Calculated properties

crystal	symmetry	case	functional	remark	result	measured
NiMnTe2	R-3m	(11-20)-oriented surface, slab thickness = 5.7 Å	PBEsol	-	magnetization M 0.89 μB/atom	-
Pd6FeMn	Fm-3m	neutral v(Fe) center, 32 atoms per supercell	rVV10	-	DOS within ~0.4 eV of EF 0.900 states/eV per atom; electron spin polarization in an energy window around EF -22.94 %; total spin moment ms of the cell 33 μB; maximum local spin moment 3.922 μB	-
ZnCdMgO3	P3m1	-	PBE	-	min. optical phonon freq. at Γ (imag. as negative) 96.17 cm^-1	-
GeSb2SeTe3	-	Br(Se) center in a sheet, on 1 of 4 sublattice sites	PBEsol	doubtful	E_vac − EF 4.89 eV	-
NaKH2	P4/mmm	(1 1 0)-oriented surface, slab thickness = 15.4 Å	rSCAN	-	computed energy gap 3.15 eV	-
CdSiAs2	R3m	neutral Si vacancy, 28-atom cell, from the pure elements	PBEsol	-	formation energy E_f -0.32 eV	-
YNi2B2C (yttrium nickel borocarbide)	I4/mmm	-	PBE	-	DOS within ~0.2 eV of EF 0.492 states/eV per atom	-
Ta2ZrHfSe8	-	nanosheet	LDA	doubtful: it includes the strain energy of another functional's geometry	mixing enthalpy ΔH_mix with respect to HfTaSe4 and ZrTaSe4 in the same 2D structure 0.038 meV/atom	-
α-Ga2O3	R-3c	-	HSE06@PBE	-	computed energy gap 3.97 eV	band gap 5.1 eV (α, corundum)
ZrTiGe2Si2	F222	-	revTPSS	-	DOS within ~0.4 eV of EF 0.353 states/eV per atom	-
Sn6Cu3AuPd2	R3	-	r2SCAN	-	DOS within ~0.4 eV of EF 0.328 states/eV per atom	-
Ge7Si3	Cm	neutral v(Ge) center (site 7 of 7), Ge-rich case, periodic cell with 30 atoms	PET-MAD-S 1.6 (machine-learned potential)	-	formation energy E_f 2.67 eV	-
Li	P-3m1	Ga substituting for Li, 1 in 72	r2SCAN	doubtful: it includes the strain energy of another functional's geometry	substitution energy -0.77 eV	-
SnGe2SeTe2	Cm	-	PET-OMat-S (machine-learned potential)	without LO-TO splitting	top zone-centre optical mode 156 cm^-1	-
GeSnO4	Cmmm	-	HSE06@PBE	-	computed energy gap 2.43 eV	-
AlGaInP3	P3m1	(11-20)-oriented surface, slab thickness = 5.9 Å	PBE	-	ionisation energy 5.40 eV	-
Cu (copper)	Fm-3m	(0 0 1)-oriented surface, slab thickness = 3.6 Å	PBE+D3(BJ)	-	computed energy gap 0.00 eV	bulk Cu (Fm-3m): band gap 0 eV (a metal, no gap)
D03 GaFe3	Fm-3m	(1 1 0)-oriented surface, slab thickness = 4.0 Å	r2SCAN	doubtful: it includes the strain energy of another functional's geometry	surface formation energy 1.79 J m-2	-
Cr2NaK3O8	P-3m1	-	HSEsol	-	computed largest eigenvalue gap in the neighborhood of the Fermi level 4.394 eV; computed electronic gap between occupied and empty levels 4.394 eV	-
AlAuTe2	R3m	(11-20)-oriented surface, slab thickness = 4.5 Å	vdW-DF-cx	-	computed lowest direct bandgap 2.018 eV	-
Ru2TaSc	Fm-3m	(1 1 0)-oriented surface, slab thickness = 4.4 Å	PBEsol	-	surface formation energy 2.31 J m-2	-
PbSi7	R3m	(11-20)-oriented surface, slab thickness = 3.9 Å	r²SCAN+SOC	-	E_vac − EF 4.49 eV	-
CaFCl	P63/mmc	-	r2SCAN	doubtful: it includes the strain energy of another functional's geometry	E_form -3.44 eV atom⁻¹	-
Al6PAs2Sb3	Pm	-	LDA	-	V/N 24.8 Å³ per atom	-